Computed values

Task: estimate the GGA-PBE result for InRuSn₄ (space group I4/mcm).
Answer: C33 107.6 GPa and C44 10.86 GPa

Task: estimate the GGA-PBEsol result for SrPbTi₂O₆ (space group Pmm2) ((100) in-plane biaxial strain of +2.4%) (remark: without LO-TO splitting).
Answer: ω_max(Γ) 659 cm⁻¹

Q: What does AM05 give for wurtzite indium nitride (space group P6₃mc) (-0.5% uniaxial deformation along [0001])?
A: The min. optical phonon freq. at Γ (imag. as negative) is 85.12 cm⁻¹.

Task: estimate the GGA-PBEsol result for SrCoNO₂ (space group P4/mmm).
Answer: V/N 10.9 Å^3/atom

Q: What does HSE give for La4Ti3O12 (space group R-3) (-2.25% biaxial strain in the (0001) plane)?
A: The calculated electronic band gap is 4.65 eV.
In experiments on unstrained La4Ti3O12 (R-3), the band gap is 3.95 eV (powder, diffuse reflectance onset).

Task: estimate the PBE+U result for Co₂VAsO₇ (space group Cm).
Answer: ΔEf -1.79 eV/atom

Task: estimate the rev-vdW-DF2 result for PbSi₄C₃Ge₂ (space group P3m1).
Answer: V/N 15.3 Å^3/atom

Task: estimate the HSE result for FePS3 (space group C2/m) (-1.2% biaxial strain in the (001) plane) (remark: not the ground state; doubtful: the step to a band edge, which was taken from another method's bands, may not hold here).
Answer: calculated direct gap Eg,dir 2.703 eV

Q: What does r²SCAN give for TiPt₃Si₄ (space group Pm)?
A: The V/N is 15.3 Å^3/atom.

Task: estimate the WC result for a nanosheet of In₂Ga₂Se₃Te (biaxial strain ε∥ = +0.75%).
Answer: calculated electronic band gap 1.20 eV

Task: estimate the GGA-PBE result for HfZr₂TiO₈ (space group I4̄2m) (ε_biax = -3% in the (110) plane, all other strains zero).
Answer: calculated electronic band gap 3.46 eV

Q: What does GGA-PBE give for strontium sulfide (space group Fm3̄m) (using the SrSe cell parameters) (remark: without LO-TO splitting)?
A: The ω_max(Γ) is 127 cm⁻¹.
Experimentally, unstrained SrS (Fm-3m) has a zone-centre TO phonon of 185 cm⁻¹.

Q: What does PBE0@PBE give for Sn₄S₇Se (space group R3m) (-0.75% uniaxial deformation along [11̄00])?
A: The calculated electronic band gap is 2.45 eV.

Task: estimate the GGA-PBEsol result for In2PAs (space group P-4m2) (at 2 GPa).
Answer: min. optical phonon freq. at Γ (imag. as negative) 51.51 cm⁻¹

Task: estimate the GGA-PBE result for TaNbP₂ (space group Imm2).
Answer: volumetric mass density 8.742 g cm⁻³ and mean NN distance 2.539 Å

Q: What does GGA-PBE give for Al₄GeSiS₁₀ (space group Pmn2₁)?
A: The cell length a is 7.179 Å, the b is 9.967 Å, the lattice parameter c is 9.796 Å, the volumetric mass density is 2.507 g cm⁻³, the mean NN distance is 2.230 Å and the smallest first-neighbour distance of aluminum is 2.248 Å.

Task: estimate the SevenNet-0 (machine-learned potential) result for Li₂TaNbO₆ (space group R3̄).
Answer: min. optical phonon freq. at Γ (imag. as negative) -105.9 cm⁻¹

Q: What does GGA-PBE give for TaMoRu₃Co₃ (space group Pm)?
A: The V/N is 13.2 Å^3/atom.

Task: estimate the PBE+D3(BJ) result for copper aluminum oxide (space group P4/mmm).
Answer: V/N 10.5 Å^3/atom
In experiments on CuAlO2 (R-3m), the volume is 10.04 Å³/atom (diffraction).

Task: estimate the GGA-PBEsol result for PtNi3Ge2Si2 (space group Pm).
Answer: average of the 10 shortest interatomic distances from the Pt site 2.609 Å

Task: estimate the CHGNet 0.3.0 (machine-learned potential) result for Cd5ZnO6 (space group P-6m2).
Answer: V/N 15.4 Å^3/atom

Q: What does PET-OMat-S (machine-learned potential) give for AgCuNiSn (space group F4̄3m) (remark: without LO-TO splitting)?
A: The ω_max(Γ) is 174 cm⁻¹.

Q: What does GGA-PBEsol give for Ti₄AlC₂Sn (space group P6̄m2)?
A: The ΔEf is -0.79 eV/atom.

Task: estimate the GGA-PBEsol result for HfCoNiSi2 (space group Cccm).
Answer: D(E) averaged from about 0.4 eV below to about 0.4 eV above EF 0.586 states/eV per atom